| crystal | space group | case | functional | theoretical widest gap near the Fermi level [eV] | theoretical gap between filled and empty levels [eV] | lab value |
|---|---|---|---|---|---|---|
| cinnabar-type CdTe | P3121 | Rh substituting for Cd, 1 in 12 | OFR2 | 0.245 | 0.000 | undoped CdTe (F-43m): band gap = 1.44 eV |
| orthorhombic ordered In0.5Al0.5N | Pmm2, no. 25 | - | AM05 | 0.736 | 0.736 | In0.5Al0.5N (alloy, wurtzite, P63mc): optical gap = 2.56 eV (film, sputtered on sapphire, degenerate n-type 10^20-10^21 cm-3, Burstein-Moss shifted) |